How well do first-principles methods describe NpAu2Si2 (I4/mmm)?

### Lattice constant c
| source | value | notes |
|---|---|---|
| DFT (PBEsol) | 10.35 Å | calculated |
| measured | 10.221 Å | diffraction |

### Lattice constant a
| source | value | notes |
|---|---|---|
| DFT (PBEsol) | 4.156 Å | calculated |
| measured | 4.248 Å | diffraction |

### Volume
| source | value | notes |
|---|---|---|
| DFT-LDA | 17.51 Å³/atom | calculated |
| r2SCAN meta-GGA | 18.81 Å³/atom | calculated |
| MACE-MPA-0 (machine-learned potential) | 18.68 Å³/atom | calculated |
| OFR2 | 18.25 Å³/atom | calculated |
| DFT (PBEsol) | 17.87 Å³/atom | calculated |
| measured | 18.44 Å³/atom | diffraction |